Calculated properties

Formula  Space group  System  Functional  V/N [Å³ per atom]  experiment
Sr2LiPd4Sb3  No. 115  -  PET-OMat-S (machine-learned potential)  22.9  -
Ti2RuRh5  No. 139  -  BEEF-vdW  14.4  -
BaIrIn2  Cmcm  at 2 GPa  r²SCAN  25.3  BaIrIn2 (Cmcm) at ambient pressure: volume 25.71 Å³/atom (diffraction)
La4Ag5Au  No. 38  -  r²SCAN  26.2  -